Calculated properties

We ran WC on the sodium silver bromide NaAg4Br5 (space group C2/m, No. 12) (+1.6% equibiaxial strain in (001)) and found that its CBM effective mass is 0.21 m_e.
We ran DFT-LDA on rock-salt AlAs (space group Fm-3m) and found that its volume is 18 Å³/atom. Measurements on AlAs (F-43m) find a volume of 22.67 Å³/atom (diffraction).
We ran MACE-MPA-0 (machine-learned potential) on the indium gallium nitride In4GaN5 (space group R-3m, No. 166) and found that its C44 is 88.34 GPa, its Poisson's ratio (Voigt–Reuss–Hill average) is 0.288, its polycrystalline longitudinal sound velocity is 6.030 km s⁻¹, its polycrystalline transverse sound velocity is 3.293 km s⁻¹ and its Debye temperature from elastic constants is 473.6 K.
We ran WC on intermetallic Li13Sn5 (space group P-3m1, No. 164) (under 3 GPa) and found that its volume is 16 Å³/atom. When Li13Sn5 (P-3m1) at ambient pressure is measured, the volume is 18.20 Å³/atom (diffraction).
We ran WC on intermetallic ThHg2 (space group P63/mmc, No. 194) (-2.4% equibiaxial strain in (10-10)) and found that its DOS within ~0.2 eV of EF is 0.536 states/eV per atom.
We ran PBE+D3(BJ) on wurtzite zinc oxide and found that its B0 is 134 GPa. Experimentally, it has a bulk modulus of 143 GPa (hexagonal, polycrystal, 293 K).
When Mg2CdZnO4 (space group P4/mmm) is calculated with r²SCAN, the C13 is 116.2 GPa, the C33 is 261.1 GPa, the C44 is 96.05 GPa, the Poisson's ratio (Voigt–Reuss–Hill average) is 0.278, the polycrystalline longitudinal sound velocity is 7.017 km s⁻¹ and the polycrystalline transverse sound velocity is 3.888 km s⁻¹.
When Zn4S3O (space group Cm) (+2.4% biaxial strain in the (010) plane) is calculated with HSE06@PBE, the theoretical band gap is 1.6 eV.